Relaxed structures from a DFT study of interstitial Pd in WO3 (P21/c)

They can include metastable forms and reference structures, such as a clean host or a free molecule. Learned potentials proposed many of the starting structures, and made any amorphous part.

A periodic cell (O48PdW16, charge -2), relaxed in r2SCAN with forces of up to 0.17 eV/Å left:
65
Lattice="0 -10.3897 0 10.5708 0 0.0118 5.0934 -5.1948 7.7434" pbc="T T T"
O 4 -6.859 0.065
O 9.292 -6.855 0.067
O 3.985 -1.668 0.056
O 9.294 -1.696 0.086
O 2.449 -10.577 1.665
O 7.745 -10.57 1.692
O 5.084 -10.221 1.697
O 10.355 -10.217 1.717
W 1.301 -9.104 1.673
W 6.59 -9.096 1.691
O 2.442 -5.365 1.669
O 7.768 -5.37 1.656
O 5.137 -5.053 1.662
O 10.36 -5.016 1.694
W 1.274 -3.901 1.665
W 6.616 -3.902 1.658
W 3.951 -11.676 2.201
W 9.23 -11.687 2.225
O 2.77 -7.98 2.169
O 8.068 -7.971 2.217
O 5.435 -7.638 2.196
O 10.727 -7.616 2.205
W 3.94 -6.506 2.162
W 9.231 -6.507 2.217
O 2.784 -2.791 2.22
O 8.083 -2.778 2.193
O 5.452 -2.421 2.159
O 10.732 -2.417 2.223
O 6.54 -9.47 3.838
O 11.816 -9.467 3.833
O 6.616 -4.25 3.825
O 3.882 -11.297 3.921
O 9.162 -11.34 3.949
O 3.883 -6.202 3.924
O 9.174 -6.122 3.931
O 11.799 -4.269 3.856
Pd 3.982 -3.979 3.871
O 4.993 -13.13 5.53
O 10.252 -7.979 5.544
O 7.64 -7.617 5.544
O 10.277 -13.177 5.587
O 7.636 -12.823 5.6
O 12.923 -12.797 5.588
W 6.502 -9.09 5.553
W 11.716 -9.108 5.553
O 4.98 -8 5.569
O 12.917 -7.641 5.571
W 6.45 -3.936 5.562
W 11.777 -3.898 5.58
W 9.092 -11.721 6.076
W 14.4 -11.639 6.105
O 5.347 -10.565 6.081
O 10.624 -10.578 6.055
O 7.973 -10.218 6.094
O 13.249 -10.207 6.109
W 14.387 -6.556 6.11
W 9.119 -6.48 6.086
O 5.331 -5.407 6.065
O 10.619 -5.377 6.083
O 13.235 -5.071 6.114
O 7.949 -5.041 6.091
O 6.394 -13.953 7.691
O 11.718 -13.938 7.713
O 6.423 -8.712 7.699
O 11.722 -8.724 7.684

A periodic cell (O48PdW16, charge +2), relaxed in r2SCAN with forces of up to 0.23 eV/Å left:
65
Lattice="0 -10.3897 0 10.5708 0 0.0118 5.0934 -5.1948 7.7434" pbc="T T T"
O 1.226 -8.764 0.013
O 6.633 -3.54 0.024
O 9.136 -1.653 0.037
O 3.889 -6.846 0.081
O 9.302 -6.79 0.089
O 3.915 -1.494 0.126
O 10.239 -10.147 1.727
W 6.526 -9.203 1.694
W 11.699 -9.094 1.745
O 5.023 -4.956 1.681
O 10.331 -4.959 1.66
W 1.266 -3.969 1.669
W 6.384 -3.791 1.745
O 7.676 -10.614 1.791
O 2.358 -10.527 1.818
O 4.987 -10.136 1.758
O 2.446 -5.357 1.791
O 7.656 -5.386 1.8
O 5.524 -7.551 2.124
W 9.033 -6.475 2.062
O 10.765 -2.344 2.09
W 9.199 -11.809 2.245
O 2.807 -8.008 2.248
O 8.119 -8.013 2.16
W 3.94 -6.616 2.218
O 8.076 -2.838 2.248
O 2.794 -2.743 2.238
O 5.438 -2.287 2.193
W 3.782 -11.645 2.273
O 10.871 -7.477 2.339
O 11.656 -9.462 3.937
O 6.523 -9.364 3.855
O 3.946 -6.214 3.93
O 9.253 -6.13 3.874
O 6.418 -4.214 3.874
O 11.79 -4.056 3.851
O 9.213 -11.473 3.97
O 3.854 -11.296 3.998
Pd 11.171 -6.584 4.205
O 12.766 -7.52 5.45
O 7.584 -7.515 5.55
O 4.844 -13.179 5.591
O 7.506 -12.803 5.635
O 12.837 -12.67 5.636
W 6.642 -9.113 5.585
W 6.253 -3.919 5.599
W 11.939 -3.83 5.604
O 10.16 -13.335 5.728
W 11.535 -9.214 5.68
O 4.925 -8.063 5.677
O 10.073 -8.154 5.849
O 10.728 -5.583 5.907
O 8.04 -10.19 5.98
W 14.366 -6.686 6.046
O 13.303 -4.958 5.965
W 9.063 -11.93 6.079
W 14.423 -11.51 6.101
O 10.66 -10.743 6.119
O 5.404 -10.598 6.074
O 13.291 -10.099 6.142
O 5.308 -5.435 6.069
O 7.972 -4.943 6.092
W 9.009 -6.397 6.154
O 11.706 -14.089 7.699
O 6.516 -8.789 7.696

A periodic cell (O48PdW16, charge +1, atomic moments summing to 1 μB), relaxed in r2SCAN with forces of up to 0.17 eV/Å left:
65
Lattice="0 -10.3897 0 10.5708 0 0.0118 5.0934 -5.1948 7.7434" pbc="T T T"
Pd 3.889 -9.563 0.019
O 3.97 -1.856 0.022
O 9.27 -6.861 0.058
O 3.96 -6.809 0.053
O 9.247 -1.598 0.076
O 2.469 -10.533 1.576
W 6.527 -3.991 1.648
O 5.062 -10.167 1.694
O 10.312 -10.189 1.749
W 1.204 -9.146 1.664
W 6.625 -9.13 1.706
O 2.426 -5.36 1.716
O 7.696 -5.387 1.658
O 5.006 -4.978 1.694
O 10.305 -4.983 1.666
W 1.258 -3.972 1.66
O 7.734 -10.57 1.753
W 3.936 -11.798 2.234
W 9.207 -11.811 2.226
O 2.782 -7.98 2.155
O 8.091 -7.971 2.236
O 5.474 -7.567 2.158
O 10.756 -7.56 2.234
W 3.933 -6.575 2.215
W 9.23 -6.529 2.227
O 2.77 -2.777 2.246
O 8.071 -2.82 2.187
O 5.476 -2.37 2.212
O 10.765 -2.377 2.168
O 11.838 -9.451 3.821
O 6.474 -9.415 3.832
O 6.496 -4.24 3.807
O 11.737 -4.218 3.83
O 9.171 -11.429 3.946
O 3.869 -11.324 3.911
O 3.883 -6.199 3.928
O 9.159 -6.113 3.92
O 4.874 -13.209 5.502
O 12.863 -12.796 5.535
W 6.433 -9.005 5.541
W 11.771 -9.036 5.527
O 10.21 -8.014 5.503
O 7.576 -7.593 5.524
W 6.423 -3.815 5.505
W 11.743 -3.818 5.539
O 7.565 -12.802 5.572
O 4.891 -8.029 5.6
O 12.88 -7.615 5.566
O 10.174 -13.251 5.659
O 10.626 -10.599 6.044
O 7.947 -10.208 6.042
O 5.337 -5.403 6.047
O 7.918 -5.022 6.043
O 13.226 -5.03 6.04
W 9.116 -11.599 6.074
W 14.42 -11.63 6.103
O 5.347 -10.607 6.073
O 13.228 -10.233 6.082
W 9.148 -6.508 6.091
W 14.408 -6.417 6.103
O 10.64 -5.433 6.077
O 11.78 -13.973 7.725
O 6.282 -13.937 7.694
O 6.435 -8.764 7.697
O 11.658 -8.765 7.688

A periodic cell (O48PdW16, charge +4), relaxed in r2SCAN with forces of up to 0.33 eV/Å left:
65
Lattice="0 -10.3897 0 10.5708 0 0.0118 5.0934 -5.1948 7.7434" pbc="T T T"
O 6.534 -8.692 0.063
O 4.045 -6.91 0.096
O 9.317 -6.832 0.056
O 9.209 -1.767 0.137
O 3.984 -1.668 0.054
O 5.128 -5.064 1.603
W 6.597 -4.019 1.647
O 2.476 -10.559 1.699
O 7.752 -10.518 1.72
O 10.351 -10.241 1.709
W 1.265 -9.246 1.678
O 7.841 -5.32 1.692
O 10.425 -5.002 1.7
W 1.179 -3.79 1.7
O 5.08 -10.183 1.783
W 6.532 -9.096 1.762
O 2.486 -5.344 1.793
W 3.814 -6.5 2.085
O 2.83 -7.978 2.193
O 10.828 -7.602 2.199
O 2.788 -2.779 2.225
W 4.002 -11.807 2.259
W 9.096 -11.717 2.322
O 8.127 -7.962 2.252
W 9.31 -6.598 2.255
O 5.482 -2.461 2.271
O 10.707 -2.366 2.263
O 8.023 -2.756 2.375
O 5.598 -7.507 2.533
O 6.655 -9.571 3.924
O 11.805 -9.439 3.85
O 4.027 -6.031 3.915
O 11.84 -4.252 3.913
O 3.892 -11.387 3.96
O 9.167 -11.29 4.022
O 9.264 -6.147 3.952
O 6.521 -4.572 3.979
Pd 5.876 -6.531 4.4
O 4.97 -7.983 5.401
O 7.479 -7.456 5.404
O 4.952 -13.216 5.542
O 7.606 -12.758 5.538
W 11.666 -9.05 5.55
O 10.211 -13.241 5.586
O 12.891 -12.836 5.645
W 6.576 -9.252 5.629
O 10.176 -8.068 5.559
O 12.884 -7.598 5.571
W 11.763 -3.908 5.612
W 6.467 -14.141 5.672
W 9.239 -11.726 6.103
W 14.317 -11.629 6.106
O 5.354 -10.555 6.071
O 10.688 -10.648 6.116
O 13.244 -10.204 6.118
W 9.106 -6.389 6.109
O 5.451 -5.572 6.065
O 10.704 -5.449 6.116
O 8.055 -4.954 6.149
O 8.066 -10.181 6.189
W 14.255 -6.537 6.208
O 13.305 -5.016 6.233
O 6.389 -14.024 7.656
O 6.418 -8.692 7.72
O 11.74 -8.732 7.709

A periodic cell (O120PdW40, charge +4), relaxed in r2SCAN:
161
Lattice="5.0934 -10.3897 7.7434 -10.3788 -5.1948 -7.7494 5.4774 -10.3897 -7.7316" pbc="T T T"
W -3.643 -14.398 -13.818
O -3.696 -14.607 -11.656
O -1.041 -16.566 -11.583
O -6.31 -11.372 -11.581
O -2.564 -18.01 -9.972
W -3.727 -14.187 -9.953
O 0.028 -18.386 -9.914
O -5.266 -13.197 -9.916
O 0.025 -13.192 -9.908
O -2.586 -12.788 -9.918
W 1.525 -14.18 -9.809
O 0.45 -15.795 -9.455
O -4.821 -10.575 -9.46
O -7.515 -10.204 -9.475
W -1.038 -21.973 -9.399
O -2.213 -20.601 -9.446
W -1.086 -16.806 -9.412
O -4.845 -15.807 -9.389
O -2.242 -15.4 -9.44
W -6.326 -11.6 -9.416
W -1.084 -11.549 -9.4
O -2.225 -10.151 -9.432
O 1.473 -19.119 -7.778
O 1.489 -13.983 -7.773
O -3.772 -13.935 -7.786
O -3.792 -8.774 -7.783
O -1.094 -22.369 -7.688
O -1.145 -17.17 -7.696
O -6.39 -11.984 -7.705
O -1.107 -11.953 -7.691
O 4.19 -12.011 -7.669
O -6.437 -6.816 -7.676
W 1.312 -19.369 -6.057
O 5.166 -15.381 -6.064
W -3.764 -14.174 -6.057
O -5.38 -10.178 -6.05
W -3.864 -9.193 -6.076
W 1.518 -9.126 -6.066
O -7.993 -5.415 -6.067
O 2.494 -20.944 -6
O -0.125 -20.498 -6.031
O -2.739 -15.772 -6.032
O 2.576 -15.786 -6.039
O -0.114 -15.315 -6.009
W 1.461 -14.39 -6.034
O -2.679 -10.565 -6.023
O 2.595 -10.576 -6.049
O 5.18 -10.168 -6.012
O -0.082 -10.113 -5.987
O -5.419 -4.951 -6.043
O 2.967 -23.58 -5.557
O 0.389 -23.139 -5.556
O -2.291 -18.376 -5.564
O 2.969 -18.382 -5.575
O 0.346 -17.867 -5.591
O -2.29 -13.157 -5.617
O -4.933 -12.757 -5.582
W -6.52 -11.764 -5.557
O 2.992 -7.97 -5.583
O -2.329 -7.924 -5.563
O -4.933 -7.575 -5.57
O 0.403 -7.514 -5.553
W -1.15 -6.583 -5.559
W -1.112 -22.147 -5.544
W 3.875 -22.01 -5.549
W 4.151 -17 -5.516
W -1.28 -16.838 -5.534
O 2.956 -13.165 -5.541
O 0.374 -12.751 -5.544
O 5.637 -12.783 -5.544
W 4.128 -11.774 -5.522
W -1.066 -11.662 -5.527
O -7.623 -8.037 -5.548
W -6.493 -6.651 -5.542
O 1.396 -19.714 -3.91
O 1.427 -14.66 -3.874
O 6.699 -14.657 -3.949
O -3.864 -14.57 -3.928
O -6.535 -11.377 -3.851
O -3.871 -9.387 -3.933
O 1.455 -9.402 -3.904
O -1.226 -6.102 -3.874
O -3.856 -4.23 -3.914
O 3.986 -21.725 -3.821
O -1.249 -16.525 -3.818
O 4.039 -16.547 -3.813
O -1.202 -11.39 -3.803
O 4.068 -11.365 -3.793
W 6.65 -14.214 -2.253
W 6.746 -19.457 -2.211
W 1.336 -19.343 -2.194
O -0.195 -18.369 -2.17
O 5.141 -18.41 -2.199
O -2.783 -17.999 -2.207
O 7.81 -18.009 -2.172
W -3.921 -14.17 -2.215
W 1.369 -14.22 -2.171
O -5.456 -13.196 -2.191
O 5.135 -13.218 -2.249
O -2.754 -12.795 -2.163
O 2.51 -12.81 -2.239
W -3.923 -8.984 -2.227
W 1.347 -8.986 -2.201
O -0.171 -7.997 -2.212
O -2.762 -7.594 -2.2
W 1.38 -3.833 -2.249
O -0.186 -2.823 -2.182
O 2.483 -17.905 -2.147
O -0.139 -13.223 -2.085
O 2.521 -7.614 -2.15
O -2.793 -2.419 -2.143
O 5.549 -20.984 -1.714
O 8.173 -20.622 -1.695
W 4.131 -16.921 -1.673
O -5.009 -15.802 -1.717
O 5.572 -15.797 -1.682
O -2.418 -15.393 -1.679
W 4.031 -11.607 -1.742
O -4.996 -10.596 -1.715
O 0.282 -10.606 -1.688
O -2.401 -10.193 -1.68
W -1.252 -6.396 -1.667
O 0.273 -5.404 -1.719
O -2.418 -5.005 -1.682
W -1.261 -16.78 -1.634
O 0.287 -15.807 -1.631
W -1.246 -11.582 -1.629
O 2.883 -10.238 -1.622
O 2.982 -15.279 -1.388
O 6.669 -13.915 -0.069
O 1.291 -3.58 -0.058
O 6.602 -19.17 -0.039
O 4.068 -17.308 0.03
O -3.991 -13.984 -0.048
O 3.962 -12.336 -0.028
O 1.291 -8.797 -0.038
O -1.295 -6.808 0.04
O 1.438 -13.82 0.086
O -1.32 -11.968 0.091
Pd 3.292 -14.296 0.465
O 4.918 -15.24 1.45
O 2.433 -15.74 1.458
W 6.619 -14.329 1.628
O 2.401 -10.663 1.633
W 1.212 -4.004 1.638
O 7.654 -15.785 1.678
O -0.292 -10.182 1.713
O 5.007 -10.146 1.681
W 1.257 -9.241 1.658
O 2.378 -5.414 1.653
W 1.009 -14.228 2.002
O 2.912 -13.317 2.127
O 0.137 -12.712 2.239
O 5.507 -12.729 2.156
W 4.066 -11.63 2.176
O 2.781 -8.019 2.159
O 0.179 -7.605 2.213
O 6.456 -14.606 3.777
O 1.275 -9.451 3.809
O 3.851 -11.394 3.891
W 3.907 -11.655 6.091

A periodic cell (O120PdW40, charge +4), relaxed in r2SCAN with forces of up to 0.10 eV/Å left:
161
Lattice="5.0934 -10.3897 7.7434 -10.3788 -5.1948 -7.7494 5.4774 -10.3897 -7.7316" pbc="T T T"
W -3.631 -14.382 -13.826
O -3.7 -14.626 -11.618
O -1.032 -16.567 -11.531
O -6.304 -11.365 -11.492
O 0.004 -18.423 -9.927
O -2.601 -17.968 -9.877
W -3.827 -14.268 -9.913
W 1.551 -14.278 -9.919
O -5.286 -13.209 -9.902
O 0.02 -13.215 -9.903
O -2.617 -12.803 -9.874
W -1.299 -22.098 -9.35
O -2.208 -20.564 -9.368
W -1.106 -16.785 -9.379
O -4.824 -15.813 -9.389
O 0.468 -15.81 -9.433
O -2.218 -15.366 -9.368
W -1.131 -11.765 -9.403
W -6.342 -11.558 -9.422
O -4.813 -10.616 -9.399
O 0.433 -10.638 -9.434
O -7.485 -10.184 -9.37
O -2.194 -10.2 -9.423
O 1.44 -19.2 -7.826
O 1.511 -13.969 -7.777
O -3.722 -8.735 -7.783
O -1.185 -22.453 -7.65
O -1.109 -17.203 -7.681
O -3.846 -13.898 -7.708
O -1.138 -12.058 -7.685
O 4.115 -11.969 -7.672
O -6.341 -6.839 -7.671
O -6.366 -12.048 -7.648
O 2.58 -20.951 -6.053
W 1.413 -19.566 -6.073
W 1.45 -14.367 -6.066
O -2.623 -10.559 -6.055
O -5.304 -10.196 -6.132
O -0.061 -10.169 -6.075
W -3.814 -9.187 -6.092
W 1.359 -9.069 -6.061
O -7.943 -5.372 -6.061
O -0.089 -20.574 -6.021
O -2.669 -15.715 -6.041
O 2.642 -15.738 -6.024
O -0.063 -15.366 -6.031
O 5.247 -15.377 -6.012
W -3.855 -14.337 -6.008
O 2.595 -10.519 -5.993
O 5.226 -10.172 -6.043
O -5.343 -5 -6.022
W -6.595 -11.721 -5.733
O 2.943 -18.362 -5.567
O 0.35 -17.972 -5.561
O 0.4 -12.749 -5.558
O 5.632 -12.717 -5.578
O 0.349 -7.543 -5.56
O 2.934 -23.562 -5.515
O 0.349 -23.166 -5.531
W -1.165 -22.179 -5.468
O -2.339 -18.324 -5.533
W 4.115 -16.98 -5.508
W -1.174 -16.948 -5.503
O -2.289 -13.162 -5.475
O 2.974 -13.146 -5.518
W -1.141 -11.776 -5.501
W 3.985 -11.657 -5.504
O -7.589 -7.979 -5.545
O -2.33 -7.967 -5.462
O 2.955 -7.965 -5.495
O -4.904 -7.626 -5.479
W -6.413 -6.595 -5.501
W -1.23 -6.53 -5.503
O -4.811 -12.687 -5.261
O 1.428 -19.813 -3.905
O -3.795 -14.75 -3.855
O 1.39 -14.581 -3.898
O 6.687 -14.56 -3.87
O -6.379 -11.232 -3.866
O 1.374 -9.392 -3.887
O -3.867 -4.212 -3.9
O 4.043 -21.756 -3.818
O -1.201 -16.562 -3.786
O 4.071 -16.567 -3.803
O -1.18 -11.314 -3.808
O 4.055 -11.327 -3.787
O -3.894 -9.728 -3.832
O -1.212 -6.134 -3.795
Pd -4.545 -11.731 -3.383
O -5.447 -13.152 -2.386
O -2.936 -12.654 -2.388
O -2.814 -7.591 -2.256
W 6.476 -19.512 -2.18
W 1.494 -19.447 -2.192
O 5.07 -18.393 -2.157
O 2.499 -17.963 -2.2
O 7.749 -18.004 -2.152
W 1.304 -14.169 -2.2
W 6.602 -14.166 -2.157
O -0.248 -13.221 -2.188
O 2.471 -12.766 -2.156
W 1.34 -8.987 -2.182
O -0.209 -7.999 -2.163
W 1.344 -3.744 -2.155
O -0.155 -18.448 -2.129
O -2.775 -17.934 -2.123
W -3.803 -14.44 -2.136
O 5.081 -13.19 -2.143
W -3.932 -8.958 -2.124
O 2.494 -7.593 -2.135
O -0.166 -2.764 -2.119
O -2.791 -2.401 -2.148
O 8.12 -20.553 -1.655
W -1.114 -16.946 -1.651
O 0.296 -15.808 -1.674
O 5.575 -15.796 -1.664
O -5.064 -15.728 -1.676
O 2.87 -15.354 -1.676
W -1.28 -11.578 -1.662
O -4.969 -10.763 -1.729
O 2.86 -10.185 -1.657
W -1.2 -6.391 -1.652
O -2.405 -5.003 -1.694
W 4.015 -16.738 -1.636
O -2.327 -15.351 -1.647
W 3.971 -11.606 -1.62
O 0.251 -10.606 -1.647
O -2.402 -10.159 -1.632
O 0.291 -5.384 -1.634
O -3.961 -13.929 -0.062
O 6.577 -19.124 -0.033
O 6.588 -13.962 -0.012
O 1.287 -13.946 -0.041
O -1.389 -12.063 0.024
O 1.301 -8.761 -0.027
O -1.334 -6.815 0.043
O 1.333 -3.572 0.005
O 3.938 -17.178 0.064
O 3.947 -11.99 0.084
O 2.412 -15.75 1.708
O 5.018 -15.358 1.734
W 6.538 -14.368 1.7
W 1.237 -14.331 1.668
O 2.395 -10.568 1.719
O -0.306 -10.192 1.658
W 1.209 -9.202 1.669
W 1.133 -3.803 1.735
O 7.71 -15.748 1.751
O 4.998 -10.134 1.767
O 2.433 -5.38 1.82
O 2.759 -13.158 2.204
O 0.144 -12.774 2.178
O 5.444 -12.755 2.216
W -1.39 -11.778 2.209
O 2.8 -7.997 2.214
O 0.175 -7.583 2.189
W 3.928 -11.761 2.253
O 1.153 -9.423 3.834
O 6.512 -14.559 3.889
O 3.857 -11.356 3.964
W 3.713 -11.606 6.091

A periodic cell (O48PdW16, charge +2), relaxed in r2SCAN with forces of up to 0.16 eV/Å left:
65
Lattice="0 -10.3897 0 10.5708 0 0.0118 5.0934 -5.1948 7.7434" pbc="T T T"
O 9.51 -6.676 0.045
Pd 7.912 -7.834 0.056
O 4.004 -6.805 0.056
O 9.269 -1.581 0.059
O 4.059 -1.542 0.115
O 2.363 -10.66 1.713
O 10.259 -10.134 1.75
W 1.261 -9.226 1.698
O 2.327 -5.399 1.716
O 7.715 -5.416 1.705
W 6.556 -4.028 1.702
W 1.124 -3.788 1.679
O 7.615 -10.575 1.784
O 5.013 -4.98 1.754
O 4.89 -10.144 1.942
W 6.308 -9.079 1.869
O 10.261 -4.913 1.859
O 8.111 -8.004 2.04
O 2.821 -2.898 2.091
O 10.772 -2.302 2.108
W 9.025 -11.649 2.196
O 2.802 -8.028 2.166
O 5.464 -7.526 2.17
W 3.717 -6.46 2.18
O 8.091 -2.809 2.171
O 5.475 -2.368 2.233
W 3.914 -1.474 2.201
O 10.779 -7.555 2.275
W 9.311 -6.52 2.275
O 11.872 -4.112 3.806
O 3.728 -11.501 3.945
O 9.136 -11.398 3.934
O 11.79 -9.392 3.874
O 6.6 -9.323 3.851
O 3.821 -6.201 3.915
O 6.552 -4.194 3.869
O 9.062 -6.246 3.971
W 11.812 -4.04 5.542
O 10.194 -13.279 5.593
O 4.868 -13.225 5.56
O 7.558 -12.747 5.629
W 6.652 -9.079 5.616
W 11.691 -8.962 5.578
O 4.917 -8.067 5.604
O 10.117 -8.05 5.624
O 12.836 -7.572 5.619
W 6.427 -3.769 5.573
O 7.548 -7.507 5.663
O 12.807 -12.792 5.825
O 5.413 -10.619 5.886
O 10.665 -5.506 5.882
W 14.456 -11.515 5.951
O 8.024 -10.165 6.028
O 5.373 -5.423 6.031
O 13.258 -5.03 5.99
W 9.271 -11.776 6.064
O 10.677 -10.645 6.056
O 13.284 -10.165 6.059
W 14.547 -6.57 6.065
W 9.074 -6.4 6.127
O 8.001 -4.963 6.126
O 11.418 -14.214 7.739
O 6.369 -13.997 7.733
O 6.327 -8.831 7.669
O 11.662 -8.808 7.735

A periodic cell (O48PdW16, charge +1, atomic moments summing to 1 μB), relaxed in r2SCAN with forces of up to 0.27 eV/Å left:
65
Lattice="0 -10.3897 0 10.5708 0 0.0118 5.0934 -5.1948 7.7434" pbc="T T T"
O 9.281 -6.76 0.043
O 3.958 -6.843 0.07
O 9.224 -1.678 0.075
O 3.97 -1.608 0.095
Pd 8.748 -9.1 0.173
O 10.265 -10.178 1.676
W 1.268 -9.233 1.698
O 2.369 -5.396 1.733
O 7.681 -5.447 1.73
O 4.999 -5.012 1.709
O 10.271 -4.973 1.744
W 6.534 -4.052 1.691
W 1.155 -3.864 1.691
O 7.611 -10.659 1.825
O 2.383 -10.644 1.75
O 4.961 -10.189 1.764
W 6.38 -9.076 1.758
O 8.125 -8.044 2.113
W 3.947 -11.845 2.219
W 9.056 -11.757 2.24
O 2.789 -8.031 2.227
O 5.445 -7.563 2.202
O 10.784 -7.565 2.187
W 9.264 -6.58 2.237
W 3.765 -6.508 2.223
O 2.795 -2.859 2.195
O 5.491 -2.398 2.193
O 10.742 -2.361 2.17
O 8.083 -2.878 2.256
O 6.516 -9.382 3.843
O 11.777 -4.242 3.846
O 3.881 -11.431 3.938
O 11.727 -9.415 3.854
O 3.829 -6.167 3.943
O 6.465 -4.242 3.854
O 9.164 -11.388 3.951
O 9.156 -6.232 3.953
W 11.738 -3.845 5.55
O 4.881 -13.249 5.627
O 10.163 -13.246 5.579
O 7.563 -12.797 5.573
O 12.831 -12.792 5.597
W 6.527 -9.053 5.574
W 11.699 -8.993 5.565
O 10.143 -8.052 5.632
O 4.895 -8.047 5.598
O 7.57 -7.587 5.605
O 12.83 -7.582 5.574
W 6.433 -3.814 5.561
O 5.361 -10.605 6.025
O 13.238 -10.189 6.039
W 9.158 -11.67 6.101
W 14.403 -11.57 6.051
O 10.634 -10.63 6.09
O 7.956 -10.224 6.055
W 14.468 -6.524 6.099
W 9.119 -6.408 6.12
O 5.354 -5.446 6.09
O 10.651 -5.439 6.062
O 7.966 -5.016 6.068
O 13.27 -4.993 6.111
O 6.441 -14.017 7.727
O 11.567 -13.977 7.735
O 6.373 -8.779 7.708
O 11.7 -8.819 7.728

A periodic cell (O48PdW16, charge +1, atomic moments summing to 1 μB), relaxed in r2SCAN with forces of up to 0.27 eV/Å left:
65
Lattice="0 -10.3897 0 10.5708 0 0.0118 5.0934 -5.1948 7.7434" pbc="T T T"
O 3.933 -1.659 0.029
O 9.268 -6.841 0.062
O 3.989 -6.732 0.076
O 9.244 -1.582 0.077
O 5.009 -10.133 1.643
W 6.603 -3.957 1.634
O 2.417 -10.593 1.668
O 7.696 -10.568 1.74
O 10.294 -10.171 1.731
W 1.254 -9.197 1.666
W 6.536 -9.152 1.67
O 2.409 -5.361 1.745
O 7.696 -5.396 1.698
O 10.292 -4.975 1.663
W 1.219 -3.965 1.671
O 4.998 -4.908 1.775
O 5.58 -2.254 1.992
O 2.81 -8.016 2.142
O 5.49 -7.536 2.148
W 9.208 -11.758 2.22
W 3.98 -11.745 2.2
O 8.09 -7.989 2.226
O 10.786 -7.567 2.179
W 3.916 -6.599 2.177
W 9.237 -6.598 2.219
O 8.105 -2.824 2.164
O 10.762 -2.352 2.185
O 2.802 -2.784 2.264
Pd 4.257 -3.804 3.651
O 6.45 -9.395 3.834
O 11.825 -9.418 3.804
O 9.138 -11.398 3.939
O 3.964 -11.284 3.896
O 3.875 -6.233 3.923
O 9.209 -6.165 3.923
O 6.533 -4.172 3.856
O 11.723 -4.206 3.853
O 4.857 -13.225 5.547
O 12.856 -12.775 5.534
W 11.833 -9.072 5.528
W 6.439 -8.972 5.541
O 7.58 -7.57 5.524
O 10.145 -13.219 5.625
O 7.562 -12.754 5.632
O 10.216 -8.052 5.582
O 4.886 -8.023 5.618
O 12.876 -7.605 5.571
W 6.596 -3.883 5.623
W 11.707 -3.769 5.562
O 10.661 -10.615 6.015
O 7.976 -10.162 6.047
O 13.266 -10.235 6.014
O 5.343 -5.399 6.042
O 7.979 -5.017 6.017
O 13.222 -5.015 6.043
W 14.495 -11.653 6.101
W 9.121 -11.563 6.089
O 5.387 -10.599 6.109
W 9.223 -6.53 6.067
W 14.396 -6.4 6.105
O 10.63 -5.41 6.109
O 6.375 -13.987 7.685
O 11.732 -13.945 7.707
O 11.725 -8.842 7.656
O 6.439 -8.741 7.716

A periodic cell (O48PdW16), relaxed in r2SCAN with forces of up to 0.22 eV/Å left:
65
Lattice="0 -10.3897 0 10.5708 0 0.0118 5.0934 -5.1948 7.7434" pbc="T T T"
O 3.982 -6.858 0.03
O 9.311 -6.849 0.032
O 4.042 -1.644 0.03
O 9.236 -1.629 0.035
O 2.464 -10.581 1.631
O 10.358 -10.187 1.633
W 1.298 -9.187 1.624
W 6.487 -9.052 1.624
O 7.749 -5.411 1.63
O 5.065 -4.995 1.629
W 6.595 -4.021 1.631
W 1.198 -3.891 1.639
O 7.754 -10.513 1.669
O 5.069 -10.195 1.657
O 2.443 -5.368 1.694
O 10.336 -5.007 1.657
O 5.484 -7.547 2.099
O 2.809 -2.806 2.129
O 10.758 -2.383 2.087
W 3.951 -11.793 2.16
W 9.146 -11.695 2.183
O 2.818 -7.996 2.198
O 8.105 -7.992 2.153
O 10.802 -7.588 2.188
W 9.269 -6.606 2.19
W 3.852 -6.508 2.174
O 8.126 -2.833 2.194
O 5.498 -2.403 2.202
Pd 6.839 -11.626 3.836
O 11.817 -9.466 3.815
O 6.509 -9.347 3.788
O 6.541 -4.315 3.811
O 11.8 -4.215 3.785
O 3.861 -11.382 3.874
O 9.361 -11.31 3.899
O 9.19 -6.18 3.895
O 3.924 -6.148 3.889
O 4.951 -13.203 5.547
O 7.638 -12.816 5.481
O 12.901 -12.799 5.533
W 6.521 -9.05 5.547
W 11.789 -9.025 5.514
O 10.249 -8.028 5.548
O 12.927 -7.608 5.497
W 6.478 -3.866 5.515
W 11.805 -3.871 5.51
O 10.236 -13.21 5.561
O 4.966 -7.996 5.579
O 7.648 -7.615 5.551
O 5.36 -10.599 5.994
O 8.021 -10.23 6.008
O 10.673 -5.41 6.012
O 13.259 -5.027 6.001
W 9.24 -11.653 6.075
W 14.422 -11.65 6.065
O 10.704 -10.598 6.122
O 13.274 -10.214 6.059
W 14.457 -6.475 6.064
W 9.161 -6.44 6.06
O 5.357 -5.39 6.061
O 7.992 -5.037 6.059
O 11.7 -13.942 7.645
O 6.466 -13.944 7.666
O 6.432 -8.788 7.651
O 11.751 -8.738 7.689
